With SevenNet-0+D3(BJ) (machine-learned potential), we obtain for lithium indium bromide (LiInBr4) [Cmmm] a bulk elastic modulus of 21 GPa.

When unstrained FeSi (B20, P213) is measured, the bulk modulus is 176 GPa (single crystal, single-crystal X-ray diffraction). With GGA-PBEsol, we obtain for iron silicide (FeSi) [P2_13] (on the lattice of OsSi) a bulk elastic modulus of 49 GPa.

With PET-OMat-S (machine-learned potential), we obtain for indium scandium aluminum nitride (InScAlN3) [P3m1] a bulk elastic modulus of 142 GPa.

With PET-OMAD-S (machine-learned potential), we obtain for Ge1 Si7 [Pm] a bulk elastic modulus of 83 GPa.

Calculations on scandium lutetium oxide (ScLuO3) [P3m1] with GGA-PBEsol yield a bulk elastic modulus of 171 GPa.

As measured, WB2 (P63/mmc) has a bulk modulus of 349 GPa (powder, ultrasonic). Calculations on AlB2-type WB2 with PET-OMAD-S (machine-learned potential) yield a bulk elastic modulus of 307 GPa.

Calculations on the Sr-Ga compound SrGa2 [P6/mmm] with PET-MAD-S 1.6 (machine-learned potential) yield a bulk elastic modulus of 47 GPa.

With GGA-PBEsol, we obtain for scandium indium gallium oxide (Sc2InGaO6) [R3] a bulk elastic modulus of 185 GPa.